First-principles data

1. rock-salt LiBr (space group Fm-3m): PBE+D4 calculated lowest direct band-gap energy E_dir 5.046 eV [measured: band gap 7.6 eV (NaCl structure)]
2. GdPt₄In (space group F4̄3m), -0.75% biaxial strain in the (001) plane: CHGNet 0.3.0 (machine-learned potential) total energy per atom referenced to zero strain 0.609 meV per atom, half-trace of the in-plane stress tensor (compression negative) -0.705 GPa
3. Cs4Au6S5 (space group P31m), +1.5% uniaxial strain along [0001], other dimensions held: DFT-PBEsol lowest optical phonon frequency at Γ (imaginary shown as negative) 20.25 cm⁻¹, average high-frequency dielectric constant 4.529, static refractive index n(0) averaged over directions 2.128, birefringence n∥ − n⊥ relative to the optic axis -0.284
4. zinc-blende GaP: DFT-PBE average high-frequency dielectric constant 10.62, static refractive index n(0) averaged over directions 3.259, birefringence n∥ − n⊥ relative to the optic axis 0.000 [measured: electronic permittivity 9.11, refractive index 3.3 (300 K)]
5. W2S3Se, sheet: DFT-PBEsol E_form -0.8 eV per atom
6. Sn₂Ge₂Se₂TeS (space group Pm): rVV10 V/N 28 Å³/atom
7. ordered Cd₀.₅Zn₀.₅O (space group Pmc2₁), +0.75% biaxial strain in the (010) plane: PBE+D3(BJ) calculated lowest direct band-gap energy E_dir 0.202 eV
8. Ir3Al (space group Pm-3m): DFT-PBEsol E_form -0.3 eV per atom
9. In3GaTe4 (space group Pm): r2SCAN+D3(BJ) average electron effective mass 0.12 m_0
10. Ga₄B₂N₃P₃ (space group P3m1): r2SCAN+rVV10 electronic DOS in a window of about ±0.4 eV centered on the Fermi energy 0.144 states/eV per atom
11. anatase TiO2 (space group I41/amd), -1.2% uniaxial strain along [001]: rev-vdW-DF2 V/N 11 Å³/atom [measured: unstrained TiO2 (I41/amd): volume 11.35 Å³/atom (298 K, diffraction)]
12. willemite-II Si3N4 (space group I-43d): r2SCAN+rVV10 calculated VBM–CBM gap 4.7 eV [measured: Si3N4 (amorphous): band gap 5.0 eV (298 K)]
13. TiCoSi (space group Pnma), +3% uniaxial strain along [010]: PET-MAD-S 1.6 (machine-learned potential) V/N 13 Å³/atom
14. CuGaO₂ (space group P3m1), at 6 GPa: DFT-PBE V/N 12 Å³/atom [measured: CuGaO2 (R-3m) at ambient pressure: volume 11.32 Å³/atom (diffraction)]
15. MgHfO₃ (space group P4mm): DFT-PBEsol average electron effective mass 0.40 m_0
16. BaCu₃V₄O₁₂ (space group R3̄): PBE+U highest spin magnetic moment among all atomic sites 1.050 μB